Computed values

Crystal; Symmetry; Case; Functional; Remark; Result; lab value
NaBaTiBiO6; F-43m; +1% biaxial strain in the (001) plane; BLYP; doubtful; reciprocal of the direction-averaged inverse hole effective mass 1.399 m0; -
caesium cyanide; Pmmn; -; HSE06; doubtful; reciprocal of the direction-averaged inverse hole effective mass 2.335 m0; -
Ag₃LiNa₂C₆; R32; -; r2SCAN; -; reciprocal of the direction-averaged inverse hole effective mass 1.563 m0; -
GaBiTeO₆; P312; -; LDA; -; reciprocal of the direction-averaged inverse hole effective mass 0.609 m0; -
CoCdCsH₆; P312; -; AM05; doubtful; reciprocal of the direction-averaged inverse hole effective mass 8.201 m0; -
C₄H₂₁NO₆; P2₁/m; at 2 GPa; r²SCAN+D4; doubtful; reciprocal of the direction-averaged inverse hole effective mass 3.659 m0; -
r-BN; R3m; -; AK13; -; reciprocal of the direction-averaged inverse hole effective mass 1.093 m0; -
antimonyl bromide; P4/nmm; +3% equibiaxial strain in (001); LDA (VWN); -; reciprocal of the direction-averaged inverse hole effective mass 0.815 m0; -
Mo₃Se₂S₂Te₂; Cm; at 4.5 GPa; rVV10; -; reciprocal of the direction-averaged inverse hole effective mass 0.847 m0; -
HfSn3O8; C2/m; -; revTPSS; -; reciprocal of the direction-averaged inverse hole effective mass 1.501 m0; -
Pb2ZnS3; I4/mmm; -; EV93; -; reciprocal of the direction-averaged inverse hole effective mass 0.541 m0; -
C₁₆H₁₁ClO; P1; -; r²SCAN+D3(BJ); -; reciprocal of the direction-averaged inverse hole effective mass 2.605 m0; -
UAg₂F₈; I4/mmm; -; LAK; doubtful; reciprocal of the direction-averaged inverse hole effective mass 8.594 m0; -
PbCaP₂O₈; C2/c; -; r²SCAN-L; -; reciprocal of the direction-averaged inverse hole effective mass 2.045 m0; -
strontium zirconium selenide; Pnma; uniaxially strained by +1% along [001], zero transverse strain; r2SCAN; -; "reciprocal of the direction-averaged inverse hole effective mass 0.408 m0; ΔE vs. the undeformed cell 0.604 meV/atom; uniaxial tensile stress (negative in compression) 0.830 GPa"; -
GeFBr; C2/m; -; rev-vdW-DF2; -; reciprocal of the direction-averaged inverse hole effective mass 0.881 m0; -
2H-tungsten(IV) selenide; P6₃/mmc; -; LDA; -; "reciprocal of the direction-averaged inverse hole effective mass 0.838 m0; median ħω of optical transitions 4.231 eV"; WSe2 (single layer, P63/mmc): hole mass = 0.54 m_e (monolayer, film, ARPES)
AgCuY₂Se₄; Pm; +1.2% equibiaxial strain in (001); PBEsol; -; "reciprocal of the direction-averaged inverse hole effective mass 0.372 m0; ΔE vs. the undeformed cell 2.170 meV/atom; mean in-plane stress (negative in compression) 1.263 GPa"; -
double perovskite TaLa₂NaO₆; -; +1.6% equibiaxial strain in (100); PBEsol; doubtful; reciprocal of the direction-averaged inverse hole effective mass 2.915 m0; -
α-perfluoromethane; -; -; rev-vdW-DF2; doubtful; reciprocal of the direction-averaged inverse hole effective mass 7.859 m0; -
CSe2; P42/mnm; at 3 GPa; rVV10; doubtful; reciprocal of the direction-averaged inverse hole effective mass 0.522 m0; -
SnZrSi₂O₈; I4̄; -3% equibiaxial strain in (001); r2SCAN; doubtful; reciprocal of the direction-averaged inverse hole effective mass 1.752 m0; -
CdGeBr₄; C2/m; -; LDA; doubtful; reciprocal of the direction-averaged inverse hole effective mass 1.292 m0; -
Ge₆SnSe₈; R3̄; -; TASK; doubtful; reciprocal of the direction-averaged inverse hole effective mass 1.838 m0; -
C4H7I2NS2; Cc; at 5 GPa; HISS; doubtful; reciprocal of the direction-averaged inverse hole effective mass 2.193 m0; -
CdBa₂Se₂F₂; P4̄m2; +1.2% shear deformation between [100] and [001]; PBEsol; -; "reciprocal of the direction-averaged inverse hole effective mass 0.763 m0; median ħω of optical transitions 5.438 eV; ΔE vs. the undeformed cell 0.344 meV/atom; shearing stress 0.378 GPa"; -
ScCsTe₂; P6₃/mmc; -; LDA (VWN); -; reciprocal of the direction-averaged inverse hole effective mass 0.325 m0; -
gamma-dinickel orthosilicate; -; -1.5% uniaxial strain parallel to [111]; PBEsol; doubtful; reciprocal of the direction-averaged inverse hole effective mass 1.460 m0; -
C₆H₂₃N₃NiO₇Te; P1̄; -; rVV10; doubtful; reciprocal of the direction-averaged inverse hole effective mass 7.892 m0; -
LuAlH6; R-3m; at 8 GPa; HSE06; doubtful; reciprocal of the direction-averaged inverse hole effective mass 0.422 m0; -
scandium oxyiodide; Pmmn; -; r²SCAN+D3(BJ); -; "reciprocal of the direction-averaged inverse hole effective mass 0.903 m0; shear modulus (VRH average) 24.09 GPa; E_VRH 59.42 GPa; Hill-averaged Poisson ratio 0.233"; -
Hg₃BeS₄; I4̄2m; -; GLLB-SC; -; reciprocal of the direction-averaged inverse hole effective mass 0.273 m0; -